First-principles data

When Sc$_2$Ni$_2$Ge [Immm] (ε$_{biax}$ = +3% in the (010) plane) is calculated with HSE03, the volume is 16 Å³ per atom.

When Ga$_2$NSb [Pmc2$_1$] (at p = 2 GPa) is calculated with MACE-MPA-0 (machine-learned potential) (remark: doubtful: it relaxed to a cell whose proportions differ from the given one's by over 8%), the volume is 19 Å³ per atom.

We ran r2SCAN+rVV10 on TaCoNi2 [Fmmm] and found that its volume is 12 Å³ per atom.

When Al7P4Sb3 [R3m] is calculated with DFT-PBEsol, the volume is 24 Å³ per atom.

We ran DFT-PBEsol on Zr$_3$ScSb$_2$ [P-4m2] and found that its volume is 22 Å³ per atom.

We ran hybrid DFT (HSE06) on TaRuO$_4$ [Cmmm] and found that its volume is 11 Å³ per atom.

We ran hybrid DFT (HSE06) on rock-salt indium monoarsenide (ε$_{biax}$ = -2% in the (001) plane) and found that its volume is 22 Å³ per atom. Experiment gives unstrained InAs (F-43m) a volume of 27.79 Å³/atom (diffraction).

When RbMgBi [P4/nmm] (ε$_{biax}$ = -2.25% in the (110) plane) is calculated with B1WC, the volume is 34 Å³ per atom.